[PBE+U] Eu₃Ni₇BC (P6₃/mmc): volume = 14.1 Å³/atom
[DFT (LDA)] 3C-SiC (F4̄3m): volume = 10.2 Å³/atom; vs expt.: volume = 10.35 Å³/atom (diffraction)
[PET-OMat-S+D3(BJ) (machine-learned potential)] InAlN₂ (P3m1): volume = 13.0 Å³/atom
[DFT-PBE] rock-salt HfN: volume = 11.7 Å³/atom; vs expt.: volume = 11.53 Å³/atom (diffraction)
[DFT-PBEsol] CuBiO₃ (R3̄c), at p = 6 GPa: volume = 12.4 Å³/atom
[MACE-MPA-0 (machine-learned potential)] ZrSnSi₂O₈ (Pm): volume = 10.4 Å³/atom
[DFT-PBE] L12 InPt3 (Pm-3m): volume = 16.6 Å³/atom; vs expt.: volume = 15.86 Å³/atom (diffraction)
[DFT-PBE] ErTiFe₁₁C (Imm2): volume = 12.4 Å³/atom
[DFT-PBEsol] In₂AsSb (P3m1): volume = 31.4 Å³/atom
[DFT (LDA)] In₂Sb₂Se₃Te₃ (Imm2): volume = 27.1 Å³/atom
[DFT-PBE] spinel FeCr₂S₄ (Fd3̄m): volume = 17.3 Å³/atom; vs expt.: volume = 17.85 Å³/atom (diffraction)
[DFT-PBEsol] TlCu₇O₄ (C2/m): volume = 14.1 Å³/atom
[SevenNet-l3i5 (machine-learned potential)] LaTaO₂Se₂ (R3̄m): volume = 19.0 Å³/atom
[DFT-PBEsol] Nb₃AsP₂ (Cm), ordered Cm structure with 42% unlike-atom pairs: volume = 16.1 Å³/atom
[DFT-PBEsol] In₂GaScP₄ (P3m1): volume = 24.1 Å³/atom
[PBE+D3(BJ)] In3GaTe2Se2 (P3m1), -1% biaxial strain in the (0001) plane: volume = 30.6 Å³/atom
[DFT-PBE] InGaN₂ (P6̄m2): volume = 13.6 Å³/atom
[CHGNet 0.3.0 (machine-learned potential)] RbLaTiO₄ (I4mm), -1.6% (100) biaxial strain: volume = 16.7 Å³/atom
[DFT (r2SCAN)] ZrTi₃Si₄ (Cc), +1.5% (001) biaxial strain: volume = 15.9 Å³/atom
[DFT-PBEsol] ZrTa₂TiSi₄ (Pmmm), at p = 3 GPa: volume = 15.3 Å³/atom
[DFT (LDA)] CdSnO₂ (P4/nmm): volume = 15.2 Å³/atom
[PET-OMAD-S (machine-learned potential)] InGaO₃ (R3̄), at p = 4 GPa: volume = 11.0 Å³/atom; vs expt.: InGaO3 (P63/mmc) at ambient pressure: volume = 11.42 Å³/atom (diffraction)
[DFT-PBEsol] TaSi4Ge5 (Cm): volume = 22.1 Å³/atom
[PET-OMat-S+D3(BJ) (machine-learned potential)] K2PdCl4 (P4/mmm): volume = 28.6 Å³/atom; vs expt.: volume = 28.77 Å³/atom (diffraction)